DFT results

MoSeTe (Cm), freestanding sheet, 2-layer-thick film / HSE (remark: doubtful) / ionization energy 4.5 eV
manganese phosphorus trisulfide (C2/m), freestanding sheet, 2-layer-thick film / rev-vdW-DF2 (remark: not the ground state) / work function 5.4 eV; vs measured: MnPS3 (layered MPS3 structure, C2/m): work function = 5.45 eV (few layers, 13 layers, (001) face, ARPES secondary electron cutoff)
Sc3In2N5 (C2/m) / DFT-LDA (remark: doubtful) / hole mass (harmonic mean over directions) 0.762 m_e
Ti2CN (P4/mmm), (110) surface, 6.4 Å film / r²SCAN / density of states within about 0.2 eV of the Fermi level 0.288 states/eV per atom
Al2NP (11-20) (R3m), 5.2 Å slab / HSE / computed smallest direct gap 1.688 eV
TaMoC2 (P-6m2), V_{C}⁰, 36 atoms per supercell, pure elements as reference / MACE-MPA-0 (machine-learned potential) / defect formation energy 1.3 eV
CoAl2 (001) (I4/mmm), 16.6 Å slab / GGA-PBE / density of states within about 0.2 eV of the Fermi level 0.695 states/eV per atom
chromium phosphide (11-20) (P63/mmc), 7.6 Å slab / GGA-PBE (remark: doubtful) / work function 4.5 eV
CeB6 (Pm-3m), (111) surface, 4.7 Å film / GGA-PBEsol / mean distance to the nearest neighbour 1.790 Å / distance between the film's outermost nuclei 3.131 Å / shortest distance between two atoms 1.621 Å
zinc-blende gallium antimonide (110), 11.0 Å slab / r²SCAN / ionization energy 4.7 eV; vs measured: ionisation energy = 4.79 eV (single crystal, (110) face, 1x1 surface)
cubic perovskite rubidium calcium fluoride / r²SCAN / lattice constant a 4.459 Å; vs measured: a = 4.45 Å (cubic perovskite)
Ag3Au5 (I4/mmm) / GGA-PBEsol / lattice constant a 5.728 Å / lattice constant c 8.200 Å
Fe2PtNi (010) (C2/m), 6.7 Å slab / PET-OMat-S (machine-learned potential) / surface energy 2.1 J/m2
SnPS3 (R-3), freestanding sheet, 1 monolayer / DFT-LDA / computed smallest direct gap 1.735 eV
rock-salt ZrN (Fm-3m) / GGA-PBEsol / density of states within about 0.2 eV of the Fermi level 0.323 states/eV per atom / mean Fermi velocity 10.44 10⁵ m/s
Sn2S3Se (Cm) / PBE+D3(BJ) / computed smallest direct gap 1.193 eV